- CrMn3Te8 in R-3m, no. 166: r2SCAN+rVV10 mean atomic volume 27 Å^3/atom
- SrCu4P3 in P4/mmm: PET-OMat-S (machine-learned potential) mean atomic volume 16 Å^3/atom
- LiHg2AlSe4 in I-42m, no. 121: r2SCAN electron band mass 0.13 mₑ
- Ti2Co5NiAl4 in I4/mmm, no. 139: PBEsol (remark: without LO-TO splitting) highest optical phonon frequency at Γ 384 1/cm
- Mg2Au3Ag4 in C2/m, no. 12, at 10 gigapascals: WC D(E) averaged from about 0.2 eV below to about 0.2 eV above E_F 0.233 states/eV per atom
- InPd6Te in P4/mmm, no. 123, under uniaxial strain of +1% in the [110] direction: r2SCAN+SOC mean atomic volume 16 Å^3/atom
- strontium acetylide in P-1, no. 2, same cell size and shape as CaC2: PBEsol (remark: without LO-TO splitting) highest optical phonon frequency at Γ 1928 1/cm; vs lab value: unstrained SrC2 (I4/mmm): highest zone-centre phonon 1847 cm⁻¹ (powder, Raman)
- TlCuBrI in P3m1, no. 156: PBEsol E_form -0.5 eV/atom
- Cs3SO4H in P-43m, no. 215: r2SCAN mean atomic volume 24 Å^3/atom
- ScB2YN4 in Pmm2, no. 25: r2SCAN50 calculated E_g 4.2 eV
- ZrPtSe4 in P2/m, no. 10: LDA (remark: doubtful: it includes the strain energy of another functional's geometry) E_form -0.8 eV/atom
- Ti3MoAl2 in P-3m1, -1.5% uniaxial strain along [0001]: MS-B86bl E_strain 3.593 meV atom⁻¹
- MgNi4Zn3 in P4/mmm, on the lattice of MgPd4Zn3: HSE06 c33 80.51 GPa, c44 46.19 GPa, Poisson's ratio from the Hill-averaged bulk and shear moduli 0.203, longitudinal sound speed in the polycrystalline material 3.975 km/s, speed of sound (shear waves, polycrystal) 2.426 km/s, Debye temperature derived from elastic moduli 327.1 K
- Fe2CoGe in F-43m, +1% biaxial strain in the (110) plane: PBEsol magnetic moment per atom 1.3 μB per atom; vs lab value: unstrained Fe2CoGe (F-43m): saturation moment per atom 1.35 μB (polycrystal, 5 K, SQUID magnetometry at 5 T)
- K6H4ClF in C2/m, no. 12: PBEsol E_form -0.9 eV/atom
- Ti5Al2C2N in R-3m, no. 166: OFR2 (remark: doubtful: it includes the strain energy of another functional's geometry) E_form -1.1 eV/atom